Simulation summary

Calculations on LuBa2Cu3O6 (space group P4/mmm) with GGA-PBE yield a volume per atom of 15.1 Å^3/atom. When LuBa2Cu3O6 (P4/mmm) is measured, the volume is 14.55 Å³/atom (diffraction).

With LDA, we obtain for CuIn2O4 (space group Fd-3m) (remark: doubtful: it includes the strain energy of another functional's geometry) a formation enthalpy of -1.36 eV per atom.